With GW (G₀W₀@PBE), we obtain for MgZnSSe (space group P3m1, trigonal) a theoretical lowest direct bandgap of 2.844 eV.

Calculations on B$_{3}$InN$_{2}$As$_{2}$ (space group P3m1, trigonal) with PBEsol yield a theoretical density of 5.515 g/cm^3, an average nearest-neighbor distance of 1.783 angstrom, an a of 3.229 angstrom, a unit-cell parameter c of 10.84 angstrom and an average In-site bond length (3 nearest neighbors) of 2.105 angstrom.

With PBEsol, we obtain for BaTiO$_{2}$S (space group P4/mmm, tetragonal) (under an applied pressure of 5 GPa) an a of 4.044 angstrom, a unit-cell parameter c of 4.678 angstrom, a theoretical density of 5.410 g/cm^3, an average nearest-neighbor distance of 2.253 angstrom, a shortest O–neighbor distance in the first coordination shell of 2.022 angstrom and a longest O–X distance (X = first-shell neighbor) of 2.022 angstrom.

With WC, we obtain for wurtzite ZnO (space group P63mc) (+3% biaxial strain in the (0001) plane) a lowest optical-branch frequency at the BZ center (negative for an imaginary mode) of 121.0 cm-1.

As measured, Bi2Se3 (Pnma) has a volume of 28.11 Å³/atom (diffraction). With PBE+D3(BJ), we obtain for bismuth selenide (Bi$_{2}$Se$_{3}$) (space group Pnma, orthorhombic) a mean atomic volume of 27.4 Å^3/atom.

Calculations on alpha-magnesium bismuthide with PBEsol yield a lowest optical-branch frequency at the BZ center (negative for an imaginary mode) of 53.14 cm-1.

Calculations on a two-dimensional (2D) nanosheet of Ga$_{4}$N$_{3}$Cl$_{3}$ (uniaxial Δa/a$_{0}$ = +2%, with a the shortest lattice vector) with HSE06@PBE (remark: doubtful) yield an ionization potential (IP) of 7.52 eV.

With PBE, we obtain for In2PSb (space group P-4m2) an elastic stiffness constant C$_{44}$ of 29.88 GPa.

Measurements on BaCd2P2 (P-3m1) find a highest zone-centre phonon of 262 cm⁻¹ (powder, Raman). Calculations on BaCd2P2 (space group P-3m1) with PBEsol (remark: without LO-TO splitting) yield a maximum zone-center phonon frequency (no LO-TO splitting) of 257 cm-1.

Calculations on Ga$_{5}$AlP$_{5}$As (space group Cm, monoclinic) (biaxially strained by -1% in the (001) plane) with LDA yield an a of 12.82 angstrom, a b of 3.793 angstrom, a unit-cell parameter c of 10.97 angstrom, a theoretical density of 4.187 g/cm^3, an average nearest-neighbor distance of 2.289 angstrom and a shortest Al–neighbor distance in the first coordination shell of 2.363 angstrom.

With MACE-MPA-0 (machine-learned potential), we obtain for TiSnAs2Se2 (space group Imm2) (remark: without LO-TO splitting) a maximum zone-center phonon frequency (no LO-TO splitting) of 243 cm-1.

Calculations on SnGe$_{6}$Pb (space group P3m1, trigonal) (biaxially strained by +1.5% in the (0001) plane) with LDA yield a mean atomic volume of 26.1 Å^3/atom.

With MACE-MPA-0 (machine-learned potential), we obtain for NiRhCo2 (space group R-3m) a K$_{0}$ of 204 GPa.

With HSE06@PBE, we obtain for Sn$_{2}$OF$_{2}$ (space group C2/m, monoclinic) (biaxially strained by -0.5% in the (001) plane) a theoretical lowest direct bandgap of 3.369 eV.

With PBEsol, we obtain for aluminum niobate (AlNbO$_{4}$) (space group Imm2, orthorhombic) (biaxially strained by +1% in the (001) plane) a mean atomic volume of 16.9 Å^3/atom.

With WC, we obtain for Fe$_{3}$Co$_{2}$Ni (space group P4/mmm, tetragonal) (shear strain of +5.4% between the [100] and [001] directions) a density of states within about 0.2 eV of the Fermi energy of 1.058 states/eV per atom, a spin polarization around the Fermi energy of -72.34 % and a largest single-site spin moment (m$_{max}$) of 2.772 Bohr magnetons.

Calculations on BaMg2PAs (space group P4mm) with r²SCAN yield a theoretical density of 3.350 g/cm^3, an average nearest-neighbor distance of 2.682 angstrom, an a of 4.480 angstrom, a unit-cell parameter c of 7.207 angstrom and an average Mg-site bond length (4 nearest neighbors) of 2.648 angstrom.

With r²SCAN, we obtain for Ca2Cr2O5 (space group Pbam) (remark: not the ground state) a total magnetic moment per atom of 0.67 μB per atom.

With PBE0, we obtain for PbSc$_{4}$Te$_{7}$ (space group P-3m1, trigonal) a theoretical energy gap of 1.62 eV.

Measurements on Ir (Fm-3m) find a C44 of 256 GPa (single crystal, 300 K), a Poisson's ratio of 0.2495 (cubic, 298 K), a longitudinal speed of sound of 5380 m/s (fcc, 293 K), a transverse speed of sound of 3050 m/s (fcc) and a Debye temperature of 425 K (A1). Calculations on fcc Ir (space group Fm-3m) with LDA yield an elastic stiffness constant C$_{44}$ of 291.3 GPa, a Poisson's ratio from the Hill-averaged bulk and shear moduli of 0.246, an aggregate compressional wave velocity V$_{P}$ of 5.679 km s⁻¹, an aggregate shear-wave velocity V$_{S}$ of 3.294 km s⁻¹ and a Debye temperature from elastic constants of 451.8 K.

Calculations on Mg$_{10}$GeBi (space group C2, monoclinic) (biaxially strained by +2.4% in the (001) plane) with r²SCAN yield a density of states within about 0.4 eV of the Fermi energy of 0.411 states/eV per atom.

Calculations on wurtzite magnesium telluride ([0001] axis strained uniaxially by +2.4%) with PBE+D3 yield a strain energy per atom of 2.548 meV atom⁻¹ and a uniaxial normal stress (compression negative) of 1.058 GPa.

Calculations on LiYAgP$_{2}$ (space group Pmmm, orthorhombic) with PET-OMAD-S (machine-learned potential) yield a ΔH$_{f}$ of -0.78 eV per atom.

Calculations on GaAl$_{2}$BN$_{4}$ (space group Cm, monoclinic) with r2SCAN+rVV10 (remark: doubtful) yield an orientationally averaged effective hole mass (harmonic average) of 0.808 m_e.

Measurements on MgTiO3 (R-3) find a = 5.054, c = 13.905 Å (geikielite, powder, 298 K, after cooling from 890 C, X-ray diffraction) and a density of 3.91 g/cm³ (hexagonal). With LDA, we obtain for ilmenite magnesium titanate an a of 5.000 angstrom, a unit-cell parameter c of 13.68 angstrom, a theoretical density of 4.042 g/cm^3 and an average nearest-neighbor distance of 1.884 angstrom.

With LDA, we obtain for BiMn$_{2}$ScO$_{6}$ (space group R3, rhombohedral) (biaxially strained by -2.4% in the (0001) plane) a total magnetic moment per atom of 0.80 μB per atom.

With PBE+D3(BJ), we obtain for Zn$_{2}$AsI (space group P3m1, trigonal) a theoretical lowest direct bandgap of 0.315 eV.

Calculations on TiNbRu$_{2}$ (space group P4/mmm, tetragonal) with PBE (remark: without LO-TO splitting) yield a maximum zone-center phonon frequency (no LO-TO splitting) of 289 cm-1.

With MACE-MPA-0 (machine-learned potential), we obtain for IrCo$_{3}$Si$_{4}$ (space group Pm, monoclinic) a K$_{0}$ of 175 GPa.

Calculations on BiNbSe4 (space group P-6m2) (-3.6% biaxial strain in the (0001) plane, other dimensions held) with LDA yield a density of states within about 0.2 eV of the Fermi energy of 0.857 states/eV per atom.

With LDA, we obtain for Rb$_{2}$PbClF$_{6}$ (space group Fm-3m, cubic) a theoretical energy gap of 0.00 eV.

Calculations on Pb$_{2}$SnTiO$_{6}$ (space group Fm-3m, cubic) (biaxially strained by -1.5% in the (001) plane) with r2SCAN+SOC yield an orientationally averaged effective hole mass (harmonic average) of 0.506 m_e, a strain energy per atom of 6.175 meV atom⁻¹ and a mean biaxial stress (tension positive) of -5.285 GPa.